DFT results

Calculations on rock salt strontium telluride with HSEsol yield a theoretical band-gap energy of 2.32 eV. In experiments on SrTe (Fm-3m), the smallest direct gap is 3.6 eV (optical spectroscopy).